Simulation summary

formula	space group	case	method	remark	result	experiment
ErCr2Ga3	Cmcm	-	PBE	-	unit cell dimension a 9.526 Å; lattice parameter b 8.442 Å; lattice parameter c 5.095 Å	-
PdSb2	C2/c	(001) in-plane biaxial strain of -2.4%	PBEsol	-	unit cell dimension a 7.085 Å; lattice parameter b 6.607 Å; lattice parameter c 6.857 Å; mass per unit volume 8.054 g/cm³; average nearest-neighbor distance 2.572 Å; shortest Pd nearest-neighbour distance 2.572 Å	unstrained PdSb2 (pyrite, Pa-3): density = 8.625 g/cm³ (298 K)
Li4BaN2	I41/amd	-	PBE	-	unit cell dimension a 3.867 Å; lattice parameter c 28.37 Å; mass per unit volume 3.023 g/cm³; average nearest-neighbor distance 2.111 Å	-
NbWMo2S8	Pmm2	-	r2SCAN+D3(BJ)	-	unit cell dimension a 3.213 Å; lattice parameter b 12.18 Å; lattice parameter c 5.570 Å; mass per unit volume 5.525 g/cm³; average nearest-neighbor distance 2.409 Å; shortest W nearest-neighbour distance 2.404 Å	-
W2GeSi3	C2/m	-	PBEsol	-	unit cell dimension a 9.141 Å; lattice parameter b 9.146 Å; lattice parameter c 4.569 Å; mass per unit volume 10.53 g/cm³; average nearest-neighbor distance 2.613 Å; β (conventional cell) 119.9 deg	-
dolomite-type MgCdC2O6	R-3	-	PBE	-	unit cell dimension a 4.846 Å; lattice parameter c 15.85 Å; mass per unit volume 3.967 g/cm³; average nearest-neighbor distance 1.485 Å; shortest O nearest-neighbour distance 1.298 Å; maximum first-shell bond length around oxygen 1.298 Å	a = 4.777, c = 15.641 Å (diffraction)
ScInN2	P3m1	-	LDA	-	unit cell dimension a 3.511 Å; lattice parameter c 5.398 Å; mass per unit volume 5.412 g/cm³; average nearest-neighbor distance 2.094 Å	-
WTaAg2	Imm2	at 12 gigapascals	PBEsol	doubtful: the cells may differ in a second way, such as a distortion that only some of them made, so their differences needn't come from the stated change	unit cell dimension a 2.684 Å; lattice parameter b 4.928 Å; lattice parameter c 9.606 Å; mass per unit volume 15.18 g/cm³; average nearest-neighbor distance 2.684 Å; shortest Ag nearest-neighbour distance 2.684 Å	-